Simulation summary

## 3R-tungsten diselenide (R3m)
PBE+D3(BJ) results
V/N: 19.9 Å³ per atom
measured: WSe2 (P63/mmc): volume = 20.15 Å³/atom (diffraction)

## L12 Ni3Ge
PBE results
V/N: 11.5 Å³ per atom